Calculated properties

Q: What does HSE06+D3(BJ) give for MoLa2STe4 (space group #6)?
A: The calculated energy band gap is 0.00 eV.

Task: estimate the HSE06 result for the Cu2GeS3(010) surface (space group #43) (11.2 Å slab).
Answer: calculated energy band gap 1.58 eV
Experimentally, bulk Cu2GeS3 (Cc) has a band gap of 1.65 eV (powder, 295 K, quantum-efficiency edge).

Task: estimate the PBEsol+DMFT result for Ru6TiTa (space group #25).
Answer: calculated energy band gap 0.00 eV

Task: estimate the HSE06 result for the Ni4PtFeMn4(110) surface (space group #99) (4.1 Å slab).
Answer: calculated energy band gap 0.00 eV

Q: What does PBEsol give for the Hf4Se(100) surface (space group #122) (4.1 Å slab)?
A: The calculated energy band gap is 0.00 eV.

Q: What does r2SCAN give for the (100) surface of Sr2Pt2Al3 (space group C2/m) (4.9 Å film)?
A: The calculated energy band gap is 0.00 eV.

Q: What does sX-LDA give for TaScS4 (space group #10)?
A: The calculated energy band gap is 0.31 eV.

Task: estimate the HISS result for the CaSr3S4(110) surface (space group #123) (11.8 Å slab).
Answer: calculated energy band gap 3.98 eV

Q: What does HSE06 give for a (010) film of Sr2Zn3O5 (about 8 Å thick (on the ordered crystal's own axes), with Hg for the outermost Zn)?
A: The calculated energy band gap is 1.94 eV.

Task: estimate the vdW-DF3-opt2 result for Al3PdCa2 (space group #194).
Answer: calculated energy band gap 0.00 eV

Q: What does BEEF-vdW give for RhRuHf2 (space group #225)?
A: The calculated energy band gap is 0.00 eV.

Q: What does HSE06 give for AlZn7 (space group #139)?
A: The calculated energy band gap is 0.00 eV.

Task: estimate the PBEsol+DMFT result for PtPd3Fe (space group #8).
Answer: calculated energy band gap 0.00 eV

Task: estimate the HISS result for a (101)-oriented film of Au3Zr2Mg (approximately 12 Å in thickness, {301}-oriented in the parent tetragonal frame, silver in place of the outermost gold).
Answer: calculated energy band gap 0.00 eV

Task: estimate the r²SCAN+SOC result for the GaPtLa2(010) surface (space group #11) (13.0 Å slab).
Answer: calculated energy band gap 0.00 eV

Task: estimate the HSE03 result for the SnGeO4(100) surface (space group #47) (7.6 Å slab).
Answer: calculated energy band gap 1.83 eV